Ga5P2As2Sb (Cm, #8), biaxially strained by -4.5% in the (001) plane, cell otherwise fixed / PBEsol+D3(BJ) / conduction-band effective mass: 0.34 m_0
Rb2Y2S3O (Pm, #6) / PBE0@PBE / computed min. direct gap: 4.055 eV
ordered In0.5Al1.5O3 (C2/m, #12) / PBE0@PBE / computed min. direct gap: 5.772 eV
TiMoC (R3m, #160) / WC / V/N: 12.5 A^3/atom
wurtzite AlN (P63mc), +1% uniaxial strain along [0001] / GGA-PBE / V/N: 10.7 A^3/atom; vs experiment: unstrained AlN (P63mc): volume 10.43 Å³/atom (diffraction)
NiCu (Pmmn, #59), -0.75% (001) biaxial strain / GGA-PBE / magnetization M: 0.14 μB/atom
Ba2ZrTiO6 (Fm-3m, #225), [111] axis strained uniaxially by -1% / GGA-PBE / V/N: 13.9 A^3/atom
ordered Mg0.4Zn0.6O (Cm, #8), -2.4% (001) biaxial strain / GGA-PBEsol / strain-induced change in total energy: 6.424 meV/atom / average in-plane stress (tensile positive): -3.527 GPa
ordered Ge0.5Si0.5O2 (Cmmm, #65), [100] axis strained uniaxially by +1% / rigid-ion Morse (force field) / V/N: 8.9 A^3/atom
AlBNP (P-6m2) / PBE+D3(BJ) / formation energy per atom: -0.46 eV/atom
Ca3O2Se (P-3m1) / r²SCAN / computed band-gap energy: 1.74 eV
PbGe5Si10 (P1, #1) / GGA-PBE / hole effective mass (harmonic mean over directions): 0.168 m_0
ordered Hg0.5Zn0.5Se (P3m1, #156), P3m1 configuration, 25% heteroatomic pairs / r²SCAN / V/N: 26.1 A^3/atom
Zn3S2Se (P3m1, #156), -1% (0001) biaxial strain / Stillinger-Weber (force field) / strain-induced change in total energy: 1.711 meV/atom / average in-plane stress (tensile positive): -1.335 GPa
KLaHfPbO6 (F-43m, #216) / WC (remark: doubtful) / hole effective mass (harmonic mean over directions): 1.414 m_0
MnNiSSe (Pmc21, #26), +1% strain along the [100] axis, no transverse cell relaxation / DFT-LDA / D(E) averaged from about 0.2 eV below to about 0.2 eV above EF: 0.426 states/eV per atom / degree of spin polarisation around EF: 78.62 % / highest spin moment of any atom: 3.643 μ_B